Computed values

rhombohedral YScAl2N4 (space group R-3m, rhombohedral)
functional: r²SCAN
remark: doubtful: it includes the strain energy of another functional's geometry
energy of formation: -1.61 eV per atom

rhombohedral BaCO3 (barium carbonate) (space group R3m, rhombohedral)
functional: GGA-PBE
mean electron mass: 0.88 electron masses

HfC (space group Fm-3m), on the lattice of NbC
functional: r²SCAN
density of states within about 0.2 eV of the Fermi level: 0.123 states/eV per atom
Drude plasma energy (mean over directions): 3.684 eV
resistivity times mean free path, ρλ (mean over directions): 27.57 10⁻¹⁶ Ω m²

rhombohedral NbTaVC2 (space group R3m, rhombohedral)
functional: GGA-PBEsol
energy of formation: -0.57 eV per atom

MgHgS2 (space group P-4m2)
functional: GGA-PBEsol
bulk modulus: 59 GPa

rhombohedral AgNO3 (silver(I) nitrate) (space group R-3c, rhombohedral), cell parameters taken from NaNO3
functional: PBE+D3
remark: doubtful
mean electron mass: 2.25 electron masses

cubic Sc6InSnC2 (space group Fm-3m, cubic)
functional: GGA-PBEsol
longitudinal speed of sound in a polycrystal: 6.835 km/s
transverse speed of sound in a polycrystal: 4.280 km/s
elastic Debye temperature: 534.0 K

hexagonal BaAgAs (space group P63/mmc, hexagonal)
functional: PET-OMAD-S (machine-learned potential)
bulk modulus: 49 GPa

tetragonal ordered Sr0.5Ca0.5 (space group P4/mmm, tetragonal)
functional: GGA-PBEsol
density: 2.302 g/cm³
mean distance to the nearest neighbour: 4.015 Å
mean distance from Ca to its 12 nearest neighbours: 4.023 Å
mean distance from Sr to its 12 nearest neighbours: 4.023 Å

cubic LiGa2 (space group Fm-3m, cubic)
functional: PET-MAD-S 1.6 (machine-learned potential)
volume: 16.9 Å³ per atom

B2NAs (space group P-4m2), +3% uniaxial strain along [110], other dimensions held
functional: GGA-PBEsol
energy relative to the unstrained cell: 9.639 meV/atom
uniaxial stress, positive in tension: 11.02 GPa

cubic HfAu2Sn (space group Fm-3m, cubic)
functional: GGA-PBEsol
volume: 19.3 Å³ per atom

GaAl2P2As (space group I-4m2)
functional: GFN1-xTB (tight binding)
elastic constant C44: 45.06 GPa
Poisson's ratio (Hill average): 0.282
Vickers hardness (empirical estimate): 5.248 GPa
longitudinal speed of sound in a polycrystal: 5.883 km/s
transverse speed of sound in a polycrystal: 3.241 km/s
elastic Debye temperature: 385.0 K

TiWC (space group P3m1)
functional: GGA-PBEsol
remark: without LO-TO splitting
top optical phonon: 689 cm⁻¹

zinc-blende aluminium phosphide (space group F-43m, cubic), biaxially strained by +3% in the (001) plane
functional: TPSS
remark: doubtful: the result may have an error that comes from the set-up or the analysis
mean electron mass: 0.36 electron masses

trigonal Ru2CuNi (space group P3m1, trigonal)
functional: GGA-PBEsol
remark: without LO-TO splitting
top optical phonon: 286 cm⁻¹

In2GaP3 (space group I-4m2)
functional: PET-OMAD-S (machine-learned potential)
shear modulus (Hill average): 34.22 GPa
Young's modulus (Hill average): 88.12 GPa
elastic constant C11: 122.2 GPa
elastic constant C12: 29.97 GPa
elastic constant C13: 53.99 GPa
elastic constant C33: 102.1 GPa

3C-SiC (space group F-43m)
functional: GLLB-SC
hole mass (harmonic mean over directions): 0.508 m_e
experiment: hole mass 0.45 m_e (3C)

BeCdSSe (space group P3m1)
functional: PET-OMat-S (machine-learned potential)
bulk modulus: 57 GPa

hexagonal LaZn5 (space group P6/mmm, hexagonal)
functional: DFT-LDA
volume: 16.7 Å³ per atom
experiment: volume 18.36 Å³/atom (296 K, diffraction)

tetragonal VRuN (space group P4/nmm, tetragonal)
functional: GGA-PBEsol
density of states within about 0.2 eV of the Fermi level: 0.769 states/eV per atom
shear modulus (Hill average): 182.3 GPa
Young's modulus (Hill average): 460.6 GPa
elastic constant C11: 570.0 GPa
elastic constant C12: 208.0 GPa
elastic constant C13: 215.1 GPa

NaCl-type calcium sulphide, biaxially strained by +0.75% in the (001) plane
functional: PBE0
computed band gap: 4.29 eV
experiment: unstrained CaS (Fm-3m): band gap 4.5 eV

zinc-blende boron phosphide, P = 20 GPa
functional: PBE0
computed smallest direct gap: 5.237 eV
experiment: BP (F-43m): smallest direct gap 4.25 eV (film, photo- and electroreflectance)

cubic barium fluoride
functional: GGA-PBEsol
lattice constant a: 6.131 Å
density: 5.054 g/cm³
mean distance to the nearest neighbour: 2.655 Å
experiment: a = 6.19 Å, density 4.89 g/cm³ (fluorite, single crystal)

Cr3Si-type Ti3Hg
functional: r²SCAN
density of states within about 0.2 eV of the Fermi level: 0.747 states/eV per atom

CsCl-type HfRu
functional: GGA-PBEsol
bulk modulus: 217 GPa

tetragonal NbWRhAl (space group P4mm, tetragonal)
functional: r²SCAN
energy of formation: -0.30 eV per atom

trigonal AgAl (space group P3m1, trigonal)
functional: BLYP
volume: 18.5 Å³ per atom
experiment: AgAl (R-3m): volume 17.18 Å³/atom (diffraction)

tetragonal SrSnP (space group P4/nmm, tetragonal)
functional: RPBE
density of states within about 0.2 eV of the Fermi level: 0.268 states/eV per atom

dolomite CaMgC2O6 (space group R-3), at 12 GPa
functional: GGA-PBEsol
change in volume: -9.851 %

TiTaNbC3 (space group I4mm)
functional: r²SCAN+SOC
density of states within about 0.2 eV of the Fermi level: 0.309 states/eV per atom
Drude plasma energy (mean over directions): 6.687 eV
Drude plasma energy (in the basal plane): 6.657 eV
Drude plasma energy (along c): 6.747 eV
resistivity times mean free path, ρλ (mean over directions): 8.636 10⁻¹⁶ Ω m²
resistivity times mean free path, ρλ (in the basal plane): 8.809 10⁻¹⁶ Ω m²

zinc-blende ZnO, P = 3 GPa
functional: GGA-PBEsol
lattice constant a: 4.521 Å
density: 5.848 g/cm³
mean distance to the nearest neighbour: 1.958 Å
shortest distance from O to its first shell of neighbours: 1.958 Å
longest distance from O to its first shell of neighbours: 1.958 Å
change in volume: -1.922 %
experiment: ZnO (P63mc) at ambient pressure: density 5.6 g/cm³ (pigment); ZnO (zinc-blende, F-43m) at ambient pressure: a = 4.47 Å